Computed values

* La6P3TeSe2 (C2/m): r²SCAN+rVV10 average volume per atom 28.8 Å3/atom
* CaLa2Ga6 (P6/mmm): DFT-r2SCAN average volume per atom 23.6 Å3/atom
* Sr2MgAg4In3 (P-4m2): DFT-r2SCAN average volume per atom 25.3 Å3/atom
* Pd5Ag (Pmmn): DFT-r2SCAN average volume per atom 15.3 Å3/atom
* Cs2LiYbAt6 (Fm-3m): r²SCAN+rVV10 average volume per atom 44.8 Å3/atom
* double perovskite Sr2ZnUO6: DFT-r2SCAN average volume per atom 13.8 Å3/atom
* Tl5Nb2S4Cl9 (Immm): r²SCAN+rVV10 average volume per atom 25.6 Å3/atom
* Pt7Ag4 (Cm): DFT-r2SCAN average volume per atom 15.9 Å3/atom
* TaRuAs (Pnma): DFT-r2SCAN average volume per atom 15.2 Å3/atom
* BaMgSn (P63/mmc): DFT-r2SCAN average volume per atom 35.0 Å3/atom
* Mn6GeSi (P4/mmm): DFT-r2SCAN average volume per atom 12.4 Å3/atom
* TeBrO3F5 (P21/c): r²SCAN+rVV10 average volume per atom 14.5 Å3/atom
* YSc2Mg (P4mm): DFT-r2SCAN average volume per atom 26.4 Å3/atom
* NbReSi (P-62m): DFT-r2SCAN average volume per atom 14.8 Å3/atom
* Ca3Cu2Ga4 (C2/m): DFT-r2SCAN average volume per atom 20.8 Å3/atom
* CdOsBr6 (C2/m): r²SCAN+rVV10 average volume per atom 28.8 Å3/atom
* Nb2VRu9 (P4/mmm): DFT-r2SCAN average volume per atom 14.2 Å3/atom
* Ca2Au8Sn (C2/m): DFT-r2SCAN average volume per atom 20.5 Å3/atom
* Zr5Al4 (P63/mcm): DFT-r2SCAN average volume per atom 19.9 Å3/atom
* Ni3Pt (Imm2): DFT-r2SCAN average volume per atom 12.0 Å3/atom
* Sr6Sb3O2 (I4/mmm): r²SCAN+rVV10 average volume per atom 29.8 Å3/atom
* UIn3 (Pm-3m): DFT-r2SCAN average volume per atom 24.8 Å3/atom; vs measured: volume 24.35 Å³/atom (diffraction)
* CaPt2AlSi (I-4m2): DFT-r2SCAN average volume per atom 18.2 Å3/atom
* La4Ir3Cu (Pmm2): DFT-r2SCAN average volume per atom 24.2 Å3/atom